Simulation summary

Calculations on BaPb (space group Cmcm) with PET-OMat-S (machine-learned potential) yield a formation energy of -0.59 eV/atom. Experimentally, it has a formation enthalpy of -36 kcal/mol, or -0.781 eV/atom (298 K). With DFT (LDA), we obtain for Cd8Se3Te5 (space group Pm) (Pm ordered phase, 54% dissimilar pairs) a formation energy of -0.41 eV/atom. With DFT (r2SCAN), we obtain for AsNbSe4 (space group Cmmm) a formation energy of -0.31 eV/atom. Calculations on ZrSe2 (space group P63/mmc) with SCAN (remark: doubtful: it includes the strain energy of another functional's geometry) yield a formation energy of -1.38 eV/atom. Calculations on titanium aluminide (space group P3m1) with WC (remark: doubtful: it includes the strain energy of another functional's geometry) yield a formation energy of -0.10 eV/atom. Measurements on TiAl (P4/mmm) find a formation enthalpy of -73 kJ/mol. With PBE+D3(BJ), we obtain for Mo3ReS4Se4 (space group P-6m2) a formation energy of -0.69 eV/atom. Calculations on silver indium selenide (space group I4/mcm) with PET-OMAD-S (machine-learned potential) yield a formation energy of -0.17 eV/atom. Measurements on AgInSe2 (I-42d) find a formation enthalpy of -241.8 kJ/mol. Calculations on Li8BaSrB4O12 (space group Cmmm) with DFT-PBE yield a formation energy of -2.42 eV/atom. Calculations on TaWSSe3 (space group P3m1) with PBE+D3(BJ) yield a formation energy of -0.76 eV/atom. Calculations on Co3Ni2Si10 (space group Immm) with revPBE (remark: doubtful: it includes the strain energy of another functional's geometry) yield a formation energy of -0.41 eV/atom. With DFT-PBE, we obtain for Pd4GeSi3 (space group Pm) (remark: doubtful: it includes the strain energy of another functional's geometry) a formation energy of -0.50 eV/atom. Calculations on GeSb2S4 (space group I-4m2) with BLYP (remark: doubtful: it includes the strain energy of another functional's geometry) yield a formation energy of -0.03 eV/atom. Calculations on AlB2-type TaB2 (space group P6/mmm) with RPBE (remark: doubtful: it includes the strain energy of another functional's geometry) yield a formation energy of -0.62 eV/atom. In the lab, TaB2 (P6/mmm) shows a formation enthalpy of -50.2 kcal/mol, or -0.726 eV/atom. Calculations on Ta2O4S (space group C2/m) with optB86b-vdW (remark: doubtful: it includes the strain energy of another functional's geometry) yield a formation energy of -2.30 eV/atom. With DFT (LDA), we obtain for ScBi2SbTe6 (space group R3m) (remark: doubtful: it includes the strain energy of another functional's geometry) a formation energy of -0.44 eV/atom. Calculations on CO2 (space group C2/c) with DFT (LDA) yield a formation energy of -1.08 eV/atom.